Computed values

La3B2C2As2 [C2/m, no. 12] by HSE06 => average DOS within approximately ±0.2 eV of the Fermi level 0.197 states/eV per atom
La2GaTe [R-3m, no. 166] by LDA => average DOS within approximately ±0.2 eV of the Fermi level 0.741 states/eV per atom, Fermi-surface average of vF 3.076 10⁵ m/s
SrRuAs [P4/nmm, no. 129] by optB88-vdW => average DOS within approximately ±0.2 eV of the Fermi level 0.679 states/eV per atom
HfZr2NiSi4 [Pm], -0.75% biaxial strain in the (010) plane by r²SCAN => average DOS within approximately ±0.2 eV of the Fermi level 0.493 states/eV per atom, total energy per atom referenced to zero strain 1.038 meV/atom, mean in-plane stress σ∥ (positive = tensile) -1.355 GPa
CoPdAs [P4/nmm, no. 129] by PBEsol => average DOS within approximately ±0.2 eV of the Fermi level 0.199 states/eV per atom, polycrystalline shear modulus in the Voigt-Reuss-Hill approximation 54.26 GPa, Hill Young's modulus EH 148.6 GPa, single-crystal elastic constant C11 254.1 GPa, single-crystal elastic constant C12 147.7 GPa, single-crystal elastic constant C13 143.9 GPa
V2MoCrN4 [P-6m2, no. 187] by r2SCAN+rVV10 => average DOS within approximately ±0.2 eV of the Fermi level 0.471 states/eV per atom
Mn3Co3Ni2 [Immm, no. 71], (100)-plane biaxial strain: +3% by r²SCAN => average DOS within approximately ±0.2 eV of the Fermi level 1.066 states/eV per atom, spin polarization ratio near the Fermi energy 0.03 %, largest local magnetic moment (spin contribution) 3.218 Bohr magnetons
PdTl6 [P4/mmm, no. 123] by WC => average DOS within approximately ±0.2 eV of the Fermi level 0.554 states/eV per atom
ZrAl3-type MnPd3, (001)-plane biaxial strain: -4.5% by rMS-RPBEl => average DOS within approximately ±0.2 eV of the Fermi level 0.697 states/eV per atom, spin polarization ratio near the Fermi energy -13.37 %, largest local magnetic moment (spin contribution) 4.104 Bohr magnetons [measured: MnPd3 (I4/mmm): ordered moment 4 μB (for Mn, give or take 0.2, by neutron diffraction, on a polycrystal)]
UGeSe [I4/mmm], +0.5% uniaxial strain along [001] by r²SCAN => average DOS within approximately ±0.2 eV of the Fermi level 1.361 states/eV per atom, spin polarization ratio near the Fermi energy 86.36 %, largest local magnetic moment (spin contribution) 2.059 Bohr magnetons [measured: unstrained UGeSe (UGeTe type, I4/mmm): ordered moment 0.3 μB (for U)]
YbNiIn2 [Cmcm, no. 63] by PBEsol => average DOS within approximately ±0.2 eV of the Fermi level 2.178 states/eV per atom
Sr2MgNbO6 [C2/m, no. 12], (001)-plane biaxial strain: +1.5% by r²SCAN => average DOS within approximately ±0.2 eV of the Fermi level 0.612 states/eV per atom, total energy per atom referenced to zero strain 4.162 meV/atom, mean in-plane stress σ∥ (positive = tensile) 3.675 GPa